Simulation summary

| compound | symmetry | system | theory | remark | result | measured |
|---|---|---|---|---|---|---|
| hexagonal WO3 | P6/mmm | - | LDA+U | - | volume 15 Å³/atom | volume 14.99 Å³/atom (diffraction) |
| In₃AlGa₂P₅As | P1 | - | WC | - | electron effective mass 0.07 m_e | - |
| PtPdTe₄ | P3̄m1 | Se-on-Te substitution (Se_{Te}) (next to 3 Pt), 1 in 16 | PBEsol | - | substitution energy 0.1 eV | - |
| Mg₃ZnCd₂Te₆ | P31m | - | TPSS | doubtful: it includes the strain energy of another functional's geometry | energy of mixing from MgZnTe2 and MgCdTe2 in the P3m1 structure -3.377 meV/atom | - |